First-principles data

HfZr2CN2 in P-3m1, S substituting for C, 1 in 4 / AM05 (remark: doubtful: it includes the strain energy of another functional's geometry) / energy of substitution 0.26 eV
LaBC in I4mm, tetragonal, (100) surface, 8.0 Å slab / DFT (PBEsol) / E<sub>vac</sub> − E<sub>VBM</sub> 1.96 eV
PdWO<sub>4</sub> in Cmmm, orthorhombic, atomically thin sheet, thickness 1 layer / DFT-LDA (remark: doubtful) / DOS within ~0.2 eV of E<sub>F</sub> 0.253 states/eV per atom
Ru<sub>2</sub>SnSeS<sub>2</sub> in Pc, monoclinic / DFT (PBEsol) / bulk elastic modulus 138 GPa
WMoSe4 in P-6m2, neutral Se vacancy (next to 3 Mo), 24-atom cell / HSE06@PBE / computed maximum gap around the Fermi energy 0.736 eV / computed electronic gap between occupied and empty levels 0.736 eV; vs measured: Mo0.5W0.5Se2 (monolayer, P63/mmc): optical gap 1.65 eV (monolayer, 12 K, photoluminescence)
WS<sub>2</sub>, W<sub>S</sub> (q = 0) in a sheet, W-rich case, periodic cell with 36 atoms / SevenNet-0 (machine-learned potential) / formation energy E<sub>f</sub> 3.25 eV
ordered NiSi<sub>0.75</sub>Ge<sub>0.25</sub> in Pm, monoclinic / DFT (PBE) / avg. distance from Ge to its 6 NNs 2.416 Å / avg. distance from Si to its 6 NNs 2.367 Å
InGa<sub>2</sub>As<sub>2</sub>Bi in P3m1, trigonal, Sn<sub>Bi</sub>, 1/4 substitution / DFT (PBEsol) (remark: doubtful: it includes the strain energy of another functional's geometry) / energy of substitution -0.24 eV
monoclinic ZrO<sub>2</sub> in P2<sub>1</sub>/c, monoclinic, Zr<sub>i</sub> (q = 0), 24 atoms/cell / DFT (PBE) / maximum displacement of a host atom from its unrelaxed position 0.334 Å
ordered In<sub>0.5</sub>Al<sub>0.5</sub>As in P3m1, trigonal, (11-20) surface, 4.1 Å slab / DFT-LDA / surface energy 0.60 J/m2
SiO<sub>2</sub> in P-1, triclinic, O<sub>i</sub> (q = 0), O-rich case, periodic cell with 36 atoms / AM05 (remark: doubtful: it includes the strain energy of another functional's geometry) / formation energy E<sub>f</sub> 1.92 eV
Li2TaNbO6 in R3, Mo substituting for Ta, 1 in 4 / DFT (PBE) (remark: doubtful) / max. atomic spin moment m<sub>s</sub> 0.668 μ_B
Mo<sub>2</sub>WSe<sub>3</sub>Te<sub>3</sub>, atomically thin sheet / DFT (PBE) (remark: doubtful) / E<sub>vac</sub> − E<sub>VBM</sub> 5.38 eV
Fe4B3 in C2/c, (001) surface, 11.2 Å film / PET-OMat-S (machine-learned potential) / surface energy 3.36 J/m2
FeB-type MnB in Pnma / DFT (PBE) / DOS within ~0.2 eV of E<sub>F</sub> 0.496 states/eV per atom / spin polarization near E<sub>F</sub> 27.66 % / max. atomic spin moment m<sub>s</sub> 1.938 μ_B
Si<sub>2</sub>N<sub>2</sub>O in Cmc2<sub>1</sub>, orthorhombic / RPBE (remark: doubtful: it includes the strain energy of another functional's geometry) / formation enthalpy -1.35 eV/atom; vs measured: formation enthalpy -888 kJ/mol, or -1.84 eV/atom (powder, 298.15 K, Knudsen-cell mass spectrometry)
CdHg<sub>2</sub>ZnS<sub>4</sub> in Cm, monoclinic / MACE-MPA-0 (machine-learned potential) / average volume per atom 25.0 Å³/atom
hcp Pd in P63/mmc, (0001) surface, 13.7 Å film / DFT-LDA / electron work function 5.76 eV; vs measured: Pd (fcc, Fm-3m): work function 5.12 eV
GaAl3, (100) film, about 13 Å thick ({211} on the underlying cubic axes), with In for the outermost Ga / DFT (PBE) / DOS within ~0.2 eV of E<sub>F</sub> 0.424 states/eV per atom
SnGe<sub>4</sub>STe<sub>4</sub> in Cm, monoclinic / PET-OMat-S (machine-learned potential) / minimum optical phonon frequency ω<sub>min</sub> at the Γ point (imaginary modes negative) 36.34 cm⁻¹
ordered Hf<sub>0.5</sub>Ti<sub>0.5</sub>Cl<sub>4</sub> in P2, monoclinic / r2SCAN+rVV10 / average volume per atom 25.7 Å³/atom
CuO in P42/mmc, (101) surface, 7.6 Å film / LDA+U (remark: doubtful: it includes the strain energy of another functional's geometry) / surface energy 1.22 J/m2
WMoSTe3 in P3m1 / rev-vdW-DF2 / cell parameter a 3.436 Å / lattice parameter c 13.67 Å
Li<sub>2</sub>NbSbO<sub>6</sub> in R3, rhombohedral, Li<sub>Nb</sub> (q = 0), 40 atoms/cell / DFT (PBE) / total spin magnetic moment of the cell 4 μ_B / max. atomic spin moment m<sub>s</sub> 0.543 μ_B